First-principles data

compound, symmetry, functional, remark, result, experimental value
C13H8AuN3S2, C2, r2SCAN+rVV10 shifted to the HSE06 gap, -, long-wavelength limit of the optical refractive index n∞ 2.00; high-frequency dielectric constant 3.98; RI at 589 nm 2.09; double refraction at long wavelengths 0.314; Δn(589 nm) 0.364; νd 13, -
2H-CuAlO2, -, r2SCAN shifted to the HSE06 gap, -, long-wavelength limit of the optical refractive index n∞ 2.14; high-frequency dielectric constant 4.60; RI at 589 nm 2.25; double refraction at long wavelengths 0.282; Δn(589 nm) 0.368; νd 15, "CuAlO2 (R-3m): electronic permittivity 5.1 (single crystal, in the basal plane, fit to refractive-index dispersion from interference fringes)"
CsAgBeCl4, P21/m, r2SCAN+rVV10 shifted to the HSE06 gap, -, long-wavelength limit of the optical refractive index n∞ 1.75; high-frequency dielectric constant 3.06; RI at 589 nm 1.77; double refraction at long wavelengths 0.028; Δn(589 nm) 0.030; νd 47, -
ordered Rb1.5Na0.5SeO3, P-3m1, r2SCAN shifted to the HSE06 gap, -, long-wavelength limit of the optical refractive index n∞ 1.66; high-frequency dielectric constant 2.74; RI at 589 nm 1.68; double refraction at long wavelengths 0.097; Δn(589 nm) 0.104; νd 41, -
Na2MgNpSe4, P2/m, r2SCAN shifted to the HSE06 gap, -, "long-wavelength limit of the optical refractive index n∞ 2.38; high-frequency dielectric constant 5.67; RI at 589 nm 2.63; double refraction at long wavelengths 0.202; Δn(589 nm) 0.287; E_onset (direct absorption, α = 1/μm) 2.23 eV", -
Li2PbThSe4, P2/m, r2SCAN+rVV10 shifted to the HSE06 gap, -, "long-wavelength limit of the optical refractive index n∞ 2.74; high-frequency dielectric constant 7.53; RI at 589 nm 3.02; double refraction at long wavelengths 0.162; Δn(589 nm) 0.216; E_onset (direct absorption, α = 1/μm) 2.79 eV", -
Rb3PmSb2Te6, C2/m, r2SCAN+rVV10 shifted to the HSE06 gap, -, "long-wavelength limit of the optical refractive index n∞ 3.14; high-frequency dielectric constant 9.83; RI at 589 nm 5.04; double refraction at long wavelengths 0.439; Δn(589 nm) 2.268; E_onset (direct absorption, α = 1/μm) 2.07 eV", -
C7H4BrF2NO, P212121, r2SCAN+rVV10 shifted to the HSE06 gap, -, long-wavelength limit of the optical refractive index n∞ 1.77; high-frequency dielectric constant 3.12; RI at 589 nm 1.81; double refraction at long wavelengths 0.153; Δn(589 nm) 0.175; νd 24, -
Rb3As2Br6Cl3, P-3m1, r2SCAN+rVV10 shifted to the HSE06 gap, -, "long-wavelength limit of the optical refractive index n∞ 2.17; high-frequency dielectric constant 4.69; RI at 589 nm 2.36; double refraction at long wavelengths 0.024; Δn(589 nm) 0.018; E_onset (direct absorption, α = 1/μm) 2.67 eV", -
La7Br12Cl, R-3, r2SCAN+rVV10 shifted to the HSE06 gap, -, "long-wavelength limit of the optical refractive index n∞ 4.62; high-frequency dielectric constant 21.3; RI at 589 nm 1.19; double refraction at long wavelengths 3.543; Δn(589 nm) 0.762; E_onset (direct absorption, α = 1/μm) 0.26 eV", -
HfSnSe3, P21/m, r2SCAN+rVV10 shifted to the HSE06 gap, -, "long-wavelength limit of the optical refractive index n∞ 3.46; high-frequency dielectric constant 12.0; RI at 589 nm 4.22; double refraction at long wavelengths 0.854; Δn(589 nm) 1.930; E_onset (direct absorption, α = 1/μm) 0.56 eV", -
AcOI, P4/nmm, r2SCAN+rVV10 shifted to the HSE06 gap, -, long-wavelength limit of the optical refractive index n∞ 2.09; high-frequency dielectric constant 4.35; RI at 589 nm 2.14; double refraction at long wavelengths 0.052; Δn(589 nm) 0.056; νd 29, -
RaFe2S4, I4/m, r2SCAN shifted to the HSE06 gap, -, "long-wavelength limit of the optical refractive index n∞ 2.56; high-frequency dielectric constant 6.56; RI at 589 nm 2.88; double refraction at long wavelengths 0.293; Δn(589 nm) 0.404; E_onset (direct absorption, α = 1/μm) 2.70 eV", -
clinopyroxene MnGeO3, -, r2SCAN+U shifted to the HSE06 gap, -, long-wavelength limit of the optical refractive index n∞ 1.87; high-frequency dielectric constant 3.50; RI at 589 nm 1.91; double refraction at long wavelengths 0.035; Δn(589 nm) 0.036; νd 28, "MnGeO3 (orthopyroxene (enstatite type), Pbca): refractive index 1.834 (single crystal, at 589 nm, greatest principal value)"
Ca(BF4)2, C2/m, r2SCAN shifted to the HSE06 gap, -, long-wavelength limit of the optical refractive index n∞ 1.34; high-frequency dielectric constant 1.80; RI at 589 nm 1.35; double refraction at long wavelengths 0.003; Δn(589 nm) 0.003; νd 140, "Ca(BF4)2 (Pbca): refractive index 1.36 (single crystal, at 589 nm, middle principal value), size of the birefringence 0.002 (single crystal, at 589 nm)"
Na3POSe3, Cmc21, r2SCAN shifted to the HSE06 gap, -, long-wavelength limit of the optical refractive index n∞ 2.03; high-frequency dielectric constant 4.14; RI at 589 nm 2.13; double refraction at long wavelengths 0.212; Δn(589 nm) 0.263; νd 14, -
K3AcSb2O6, P-3m1, r2SCAN shifted to the HSE06 gap, -, long-wavelength limit of the optical refractive index n∞ 1.83; high-frequency dielectric constant 3.34; RI at 589 nm 1.88; double refraction at long wavelengths 0.068; Δn(589 nm) 0.086; νd 22, -
C22H28F2O9, C2, r2SCAN+rVV10 shifted to the HSE06 gap, -, long-wavelength limit of the optical refractive index n∞ 1.63; high-frequency dielectric constant 2.66; RI at 589 nm 1.66; double refraction at long wavelengths 0.144; Δn(589 nm) 0.160; νd 35, -
C15H19NO4, P-1, r2SCAN+rVV10 shifted to the HSE06 gap, -, long-wavelength limit of the optical refractive index n∞ 1.72; high-frequency dielectric constant 2.95; RI at 589 nm 1.75; double refraction at long wavelengths 0.251; Δn(589 nm) 0.289; νd 27, -
Tl2CeNpO6, Fm-3m, r2SCAN shifted to the HSE06 gap, -, "long-wavelength limit of the optical refractive index n∞ 2.44; high-frequency dielectric constant 5.97; RI at 589 nm 2.60; E_onset (direct absorption, α = 1/μm) 2.59 eV; theoretical absorption onset relative to the band gap 0.06 eV; E_onset (direct absorption, α = 10/μm) 3.47 eV", -
MgTiSiO5, P1, r2SCAN shifted to the HSE06 gap, -, long-wavelength limit of the optical refractive index n∞ 1.93; high-frequency dielectric constant 3.73; RI at 589 nm 1.98; double refraction at long wavelengths 0.154; Δn(589 nm) 0.177; νd 27, -
CsInSiO4, Imm2, r2SCAN shifted to the HSE06 gap, -, long-wavelength limit of the optical refractive index n∞ 1.64; high-frequency dielectric constant 2.69; RI at 589 nm 1.66; double refraction at long wavelengths 0.025; Δn(589 nm) 0.027; νd 43, -
PaO2F, P3m1, r2SCAN shifted to the HSE06 gap+SOC, -, long-wavelength limit of the optical refractive index n∞ 2.02; high-frequency dielectric constant 4.07; RI at 589 nm 2.07; double refraction at long wavelengths 0.172; Δn(589 nm) 0.179; νd 29, -
K2AgAsCl6, R-3, r2SCAN+rVV10 shifted to the HSE06 gap, -, "long-wavelength limit of the optical refractive index n∞ 2.10; high-frequency dielectric constant 4.41; RI at 589 nm 2.24; double refraction at long wavelengths 0.011; Δn(589 nm) 0.000; E_onset (direct absorption, α = 1/μm) 3.38 eV", -
KNbS2, P63/mmc, r2SCAN shifted to the HSE06 gap, -, "long-wavelength limit of the optical refractive index n∞ 3.18; high-frequency dielectric constant 10.1; RI at 589 nm 4.09; double refraction at long wavelengths 0.827; Δn(589 nm) 1.365; E_onset (direct absorption, α = 1/μm) 1.60 eV", -
Rb2PbNiF6, Fm-3m, r2SCAN+U shifted to the HSE06 gap, -, "long-wavelength limit of the optical refractive index n∞ 1.60; high-frequency dielectric constant 2.56; RI at 589 nm 1.62; νd 43; E_onset (direct absorption, α = 1/μm) 5.71 eV; theoretical absorption onset relative to the band gap 0.24 eV", -
C32H20Cu2Mo4N4O17, P-1, r2SCAN+rVV10 shifted to the HSE06 gap, -, long-wavelength limit of the optical refractive index n∞ 1.96; high-frequency dielectric constant 3.83; RI at 589 nm 2.02; double refraction at long wavelengths 0.380; Δn(589 nm) 0.426; νd 19, -
Pb2Tb2O7, Fd-3m, r2SCAN shifted to the HSE06 gap, 4f levels left out, "long-wavelength limit of the optical refractive index n∞ 2.17; high-frequency dielectric constant 4.69; RI at 589 nm 2.26; E_onset (direct absorption, α = 1/μm) 3.00 eV; theoretical absorption onset relative to the band gap 0.71 eV; E_onset (direct absorption, α = 10/μm) 3.52 eV", -
C4H14Cl2N2Pd, P21/c, r2SCAN+rVV10 shifted to the HSE06 gap, -, long-wavelength limit of the optical refractive index n∞ 1.70; high-frequency dielectric constant 2.87; RI at 589 nm 1.72; double refraction at long wavelengths 0.083; Δn(589 nm) 0.092; νd 35, -
InHfRuO6, P42nm, r2SCAN shifted to the HSE06 gap, -, "long-wavelength limit of the optical refractive index n∞ 2.39; high-frequency dielectric constant 5.72; RI at 589 nm 2.60; double refraction at long wavelengths 0.077; Δn(589 nm) 0.018; E_onset (direct absorption, α = 1/μm) 2.34 eV", -
C12H10Br2, C2/c, r2SCAN+rVV10 shifted to the HSE06 gap, -, long-wavelength limit of the optical refractive index n∞ 1.92; high-frequency dielectric constant 3.69; RI at 589 nm 2.00; double refraction at long wavelengths 0.380; Δn(589 nm) 0.447; νd 14, -
Bi3BO6, Pnma, r2SCAN shifted to the HSE06 gap, -, long-wavelength limit of the optical refractive index n∞ 2.28; high-frequency dielectric constant 5.21; RI at 589 nm 2.39; double refraction at long wavelengths 0.076; Δn(589 nm) 0.088; νd 16, -